DD-RSH-CAM with spin-orbit coupling predicts that PbF2 [P-3m1, #164] has a calculated band gap of 4.4 eV. When PbF2 (phase not stated) is measured, the band gap is 5.8 eV (300 K). r²SCAN predicts that Mg4Hg3P2 [I4/mmm, #139] has a calculated band gap of 0.0 eV. HSE gives InTaOF4 [P-1, #2] a calculated band gap of 3.0 eV. HSE predicts that GaPO4 [I-4] has a calculated band gap of 6.8 eV. Experiment gives GaPO4 (P3121) a band gap of 7.1 eV.